tetragonal Al3In in I4/mmm; PET-OMat-S (machine-learned potential); formation energy per atom 0.14 eV atom⁻¹
hexagonal SrCuP in P63/mmc; PET-OMAD-S (machine-learned potential); formation energy per atom -0.85 eV atom⁻¹
rhombohedral GaBPSb in R3m; PBE+D2 (remark: doubtful: it includes the strain energy of another functional's geometry); formation energy per atom 0.02 eV atom⁻¹
TlInP2 in R3m; MACE-MPA-0 (machine-learned potential); formation energy per atom -0.02 eV atom⁻¹
ZrSnS2Se2, 2D form; PET-OMat-S (machine-learned potential); formation energy per atom -0.84 eV atom⁻¹
orthorhombic In6P5As in C222; SCAN (remark: doubtful: it includes the strain energy of another functional's geometry); formation energy per atom -0.35 eV atom⁻¹
millerite (NiS) in R3m; r²SCAN; formation energy per atom -0.47 eV atom⁻¹ [measured: formation enthalpy = -82 kJ/mol, or -0.425 eV/atom (millerite, 298.15 K)]
trigonal GeBi4Te7 in P-3m1; rev-vdW-DF2; formation energy per atom -0.21 eV atom⁻¹ [measured: formation enthalpy = -191 kJ/mol (quantitative DTA)]